cubic Pb₂RuBiO₆ (space group Fm3̄m, no. 225), lattice fixed to that of Ba₂RuBiO₆ by MVS -> largest local magnetic moment (spin contribution) 2.203 μ_B
Mg6FeS6O2 (space group I4/mmm) by HSE03 -> largest local magnetic moment (spin contribution) 2.250 μ_B
monoclinic Ba₄CuNiF₁₂ (space group C2/m, no. 12) by PBEsol (remark: doubtful) -> largest local magnetic moment (spin contribution) 1.463 μ_B
CaV3O6 (space group R3m) by r2SCAN -> largest local magnetic moment (spin contribution) 1.630 μ_B
monoclinic LiLa₂RuO₆ (space group P2₁/c, no. 14) by r2SCAN -> largest local magnetic moment (spin contribution) 2.014 μ_B, median ħω of optical transitions 6.663 eV; vs expt.: ordered moment = 2.2 μB (for Ru, give or take 0.2, by neutron diffraction)
triclinic NaMnO₂ (space group P1̄, no. 2), lattice fixed to that of AgMnO₂ by LDA+U -> largest local magnetic moment (spin contribution) 3.615 μ_B; vs expt.: unstrained NaMnO2 (P-1): ordered moment = 2.92 μB (for Mn, neutron powder diffraction)
hexagonal MnMoIr₆ (space group P6̄m2, no. 187), up-up-down magnetic order by rMS-RPBEl -> largest local magnetic moment (spin contribution) 3.163 μ_B, relative total energy (ferromagnetic start = 0) 78.89 meV per Mn atom
cubic Sr₂FeWO₆ (space group Fm3̄m, no. 225), opposite spins on successive (111) layers by PBEsol -> largest local magnetic moment (spin contribution) 0.000 μ_B, energy relative to the ferromagnetically initialized state -253.6 meV per Fe atom; vs expt.: Sr2FeWO6 (P21/c): ordered moment = 3.86 μB (for Fe, 10 K, neutron powder diffraction)